Within HSE06@PBE, a neutral Bi-on-Sb antisite defect (site 1 of 2) in Bi<sub>2</sub>Sb<sub>2</sub>Se<sub>3</sub>Te<sub>3</sub> (Cm, No. 8) (30-site supercell) is found to have a calculated max. energy gap near E<sub>F</sub> of 0.276 eV and a calculated highest occupied to lowest unoccupied eigenvalue gap of 0.276 eV. Within GGA-PBE, a P-for-S substitution (site 2 of 2) in Ca<sub>2</sub>HfZrS<sub>6</sub> (R3, No. 146) (sublattice concentration 1/18) is found to have a calculated max. energy gap near E<sub>F</sub> of 0.631 eV and a calculated highest occupied to lowest unoccupied eigenvalue gap of 0.324 eV. A neutral Cd monovacancy in CdMgS<sub>2</sub> (P3m1, No. 156) (36-site supercell) was studied in GGA-PBE, where its calculated max. energy gap near E<sub>F</sub> equals 1.901 eV and its calculated highest occupied to lowest unoccupied eigenvalue gap equals 0.000 eV. Within HSE06@PBE, a neutral Se monovacancy in a sheet of InGaSeTe (36-site supercell) is found to have a calculated max. energy gap near E<sub>F</sub> of 0.932 eV and a calculated highest occupied to lowest unoccupied eigenvalue gap of 0.932 eV. Within HSE06@PBE, an Ag-for-Cd substitution in MgCdZn<sub>2</sub>O<sub>4</sub> (Amm2, No. 38) (sublattice concentration 1/4) (remark: doubtful) is found to have a calculated max. energy gap near E<sub>F</sub> of 1.270 eV. willemite-II Si<sub>3</sub>N<sub>4</sub> was studied in PBE0@PBE, where its calculated max. energy gap near E<sub>F</sub> equals 6.173 eV and its calculated highest occupied to lowest unoccupied eigenvalue gap equals 6.173 eV. Experimentally, Si3N4 (amorphous) has a band gap of 5.0 eV (298 K). Within HSE06 hybrid DFT, a neutral native Sn interstitial in K<sub>5</sub>SnAs<sub>3</sub> (P2<sub>1</sub>/c, No. 14) (36-site supercell) is found to have a calculated max. energy gap near E<sub>F</sub> of 0.794 eV and a calculated highest occupied to lowest unoccupied eigenvalue gap of 0.794 eV. Ta<sub>2</sub>O<sub>5</sub> (Cmmm, No. 65) was studied in GGA-PBEsol, where its calculated max. energy gap near E<sub>F</sub> equals 2.074 eV and its calculated highest occupied to lowest unoccupied eigenvalue gap equals 2.074 eV. Measurements on Ta2O5 (phase not stated) find a band gap of 3.9 eV. A Bi-for-Sn substitution (site 1 of 3) in SnSiC<sub>2</sub> (P3m1, No. 156) (sublattice concentration 1/9) was studied in HSE06 hybrid DFT, where its calculated max. energy gap near E<sub>F</sub> equals 1.329 eV and its calculated highest occupied to lowest unoccupied eigenvalue gap equals 0.000 eV. Within r2SCAN meta-GGA, a neutral Zn monovacancy (site 3 of 3) in Zn<sub>3</sub>TeO<sub>6</sub> (R3, No. 146) (40-site supercell) is found to have a calculated max. energy gap near E<sub>F</sub> of 1.994 eV and a calculated highest occupied to lowest unoccupied eigenvalue gap of 0.000 eV. A neutral P-on-Ga antisite in GaBP2 (R3m) (28-atom cell) was studied in PBEsol+D3(BJ), where its calculated max. energy gap near E<sub>F</sub> equals 0.368 eV and its calculated highest occupied to lowest unoccupied eigenvalue gap equals 0.204 eV. A Sb-for-Si substitution in Mg<sub>2</sub>SnSiO<sub>6</sub> (R3, No. 146) (sublattice concentration 1/4) was studied in GGA-PBEsol, where its calculated max. energy gap near E<sub>F</sub> equals 2.544 eV and its calculated highest occupied to lowest unoccupied eigenvalue gap equals 0.000 eV. A neutral O monovacancy (next to 3 Pd) in Mg<sub>2</sub>Pd<sub>3</sub>O<sub>8</sub> (P6<sub>3</sub>mc, No. 186) (26-site supercell) was studied in B3LYP, where its calculated max. energy gap near E<sub>F</sub> equals 1.594 eV and its calculated highest occupied to lowest unoccupied eigenvalue gap equals 1.594 eV. Within DFT-LDA, Cs<sub>3</sub>RbCl<sub>4</sub> (Cmmm, No. 65) is found to have a calculated max. energy gap near E<sub>F</sub> of 4.504 eV and a calculated highest occupied to lowest unoccupied eigenvalue gap of 4.504 eV. Within HSE06@PBE, a neutral Te monovacancy (site 2 of 4) in Cd<sub>3</sub>SeTe<sub>2</sub> (P3m1, No. 156) (36-site supercell) is found to have a calculated max. energy gap near E<sub>F</sub> of 0.995 eV and a calculated highest occupied to lowest unoccupied eigenvalue gap of 0.995 eV. Within GGA-PBEsol, a neutral Pb interstitial in YPb2TaO6 (Amm2) (30-atom cell) is found to have a calculated max. energy gap near E<sub>F</sub> of 0.295 eV and a calculated highest occupied to lowest unoccupied eigenvalue gap of 0.000 eV. Within GGA-PBE, GaAl<sub>2</sub>PAs<sub>2</sub> (P3m1, No. 156) is found to have a calculated max. energy gap near E<sub>F</sub> of 1.219 eV and a calculated highest occupied to lowest unoccupied eigenvalue gap of 1.219 eV. An O-for-F substitution in PbFCl (P6<sub>3</sub>/mmc, No. 194) (with 25% oxygen) was studied in GGA-PBE, where its calculated max. energy gap near E<sub>F</sub> equals 2.356 eV and its calculated highest occupied to lowest unoccupied eigenvalue gap equals 0.000 eV. Measurements on undoped PbFCl (P4/nmm) find an optical gap of 4.59 eV (single crystal, transmission edge). Within GFN1-xTB (tight binding), a neutral Si monovacancy (site 8 of 9) in Ge<sub>2</sub>Si<sub>9</sub>C (P3m1, No. 156) (48-site supercell) is found to have a calculated max. energy gap near E<sub>F</sub> of 0.254 eV and a calculated highest occupied to lowest unoccupied eigenvalue gap of 0.000 eV. A N-for-O substitution in Na<sub>2</sub>MoO<sub>4</sub> (I4<sub>1</sub>/amd, No. 141) (sublattice concentration 1/16) was studied in r2SCAN meta-GGA, where its calculated max. energy gap near E<sub>F</sub> equals 2.577 eV and its calculated highest occupied to lowest unoccupied eigenvalue gap equals 0.873 eV. In experiments on undoped Na2MoO4 (Fd-3m), the optical gap is 4.57 eV (absorption edge from [F(R)hv]^2 plot, UV-Vis diffuse reflectance). Within r2SCAN meta-GGA, TaVO<sub>5</sub> (Pnma, No. 62) is found to have a calculated max. energy gap near E<sub>F</sub> of 2.506 eV and a calculated highest occupied to lowest unoccupied eigenvalue gap of 2.506 eV. Within HSE06@PBE, a neutral O monovacancy (site 1 of 3) in InAlO<sub>3</sub> (C2/m, No. 12) (30-site supercell) is found to have a calculated max. energy gap near E<sub>F</sub> of 3.200 eV and a calculated highest occupied to lowest unoccupied eigenvalue gap of 3.200 eV. Within TPSS, GeSi<sub>4</sub> (Cm, No. 8) (remark: doubtful: the k-points may have missed a band edge, or a crossing of bands) is found to have a calculated max. energy gap near E<sub>F</sub> of 0.730 eV and a calculated highest occupied to lowest unoccupied eigenvalue gap of 0.730 eV. In experiments on Si0.8Ge0.2 (alloy, amorphous), the optical gap is 1.62 eV (film, hydrogenated (a-Si1-xGex:H), glow discharge). Within DFT-LDA, ScAl<sub>2</sub>N<sub>3</sub> (Immm, No. 71) is found to have a calculated max. energy gap near E<sub>F</sub> of 1.170 eV and a calculated highest occupied to lowest unoccupied eigenvalue gap of 1.170 eV. Within GGA-PBEsol, a neutral N monovacancy (site 7 of 8) in SnGe<sub>3</sub>Si<sub>2</sub>N<sub>8</sub> (Pm, No. 6) (28-site supercell) is found to have a calculated max. energy gap near E<sub>F</sub> of 0.846 eV and a calculated highest occupied to lowest unoccupied eigenvalue gap of 0.000 eV. Within DFT-LDA, Al<sub>4</sub>TeSe<sub>2</sub>S (P3m1, No. 156) is found to have a calculated max. energy gap near E<sub>F</sub> of 0.635 eV and a calculated highest occupied to lowest unoccupied eigenvalue gap of 0.635 eV. A Li-for-Mg substitution (site 2 of 2) in Mg<sub>4</sub>GeSnO<sub>8</sub> (P3m1, No. 156) (sublattice concentration 1/8) was studied in HSE06 hybrid DFT, where its calculated max. energy gap near E<sub>F</sub> equals 3.611 eV, its calculated highest occupied to lowest unoccupied eigenvalue gap equals 0.000 eV, its total spin moment m<sub>s</sub> of the cell equals 1 Bohr magnetons and its largest atomic spin magnetic moment equals 0.252 Bohr magnetons. An Al-for-Sn substitution in SnGeO<sub>4</sub> (P-42<sub>1</sub>m, No. 113) (sublattice concentration 1/4) was studied in GGA-PBEsol, where its calculated max. energy gap near E<sub>F</sub> equals 1.545 eV and its calculated highest occupied to lowest unoccupied eigenvalue gap equals 0.000 eV. Within HSEsol, Cl substituting for O (site 2 of 2) in Ni3TeO6 (R3) (1 in 24) (remark: not the ground state) is found to have a calculated max. energy gap near E<sub>F</sub> of 1.149 eV, a calculated highest occupied to lowest unoccupied eigenvalue gap of 0.398 eV, a total spin moment m<sub>s</sub> of the cell of 23 Bohr magnetons and a largest atomic spin magnetic moment of 1.697 Bohr magnetons. In experiments on Ni3TeO6 (R3), the optical gap is 2.6 eV (roughly, the onset of strong interband transitions, at 4.2 and 300 K, from optical transmittance, on a single crystal). A Si-for-As substitution (site 1 of 6) in GaAlAs<sub>2</sub> (P3m1, No. 156) (sublattice concentration 1/18) was studied in r2SCAN meta-GGA, where its calculated max. energy gap near E<sub>F</sub> equals 1.100 eV and its calculated highest occupied to lowest unoccupied eigenvalue gap equals 0.000 eV. ZnAl<sub>2</sub>S<sub>4</sub> (Fd-3m, No. 227) was studied in HSEsol, where its calculated max. energy gap near E<sub>F</sub> equals 3.342 eV and its calculated highest occupied to lowest unoccupied eigenvalue gap equals 3.342 eV. Measurements on it find a band gap of 3.42 eV (spinel). In<sub>2</sub>GaAlP<sub>4</sub> (Cm, No. 8) was studied in GGA-PBE, where its calculated max. energy gap near E<sub>F</sub> equals 1.218 eV and its calculated highest occupied to lowest unoccupied eigenvalue gap equals 1.218 eV. As measured, Al0.25Ga0.25In0.5P (alloy, F-43m) has a band gap of 2.25 eV (disordered alloy, at direct-indirect crossover composition).